Computed values

crystal	space group	case	theory	volume [Å³/atom]	experiment
LaY3Fe4C4	I4mm	-	MACE-MPA-0 (machine-learned potential)	15	-
WAlO4	Cmmm	+1% biaxial strain in the (001) plane	PBEsol	10	unstrained WAlO4 (C2/m): volume = 9.78 Å³/atom (diffraction)
zinc-blende CdTe	F-43m	-	optB88-vdW	35	volume = 34.01 Å³/atom (diffraction)
palladium monogermanide	P213	-	HSE06	16	PdGe (Pnma): volume = 15.75 Å³/atom (diffraction)
B3P2Sb	P3m1	-	PBEsol	14	-
AgZnInSe3	P1	-	r2SCAN	26	-
TaFePtPd	I-4m2	-2% biaxial strain in the (001) plane	PET-OMat-S (machine-learned potential)	15	-
InBrI2	P-1	-	r²SCAN+D3(BJ)+SOC	42	-
CuBiS2	Pnma	-	PBEsol	21	volume = 21.85 Å³/atom (diffraction)
NiIn2	Fm-3m	-	LDA	18	-
V4InC2As	P-6m2	-	HSE06	12	-
Ba2AuAl2	R-3m	-	MACE-MPA-0 (machine-learned potential)	39	-
CaLaNiCu	Amm2	-3% uniaxial strain along [001]	r2SCAN	23	-
HfMoTe4	P2	-	vdW-DF	31	-
Zr2PtPdGa2	P-6m2	-	r2SCAN	17	-
PbSn4S5	R-3m	-	r2SCAN	25	-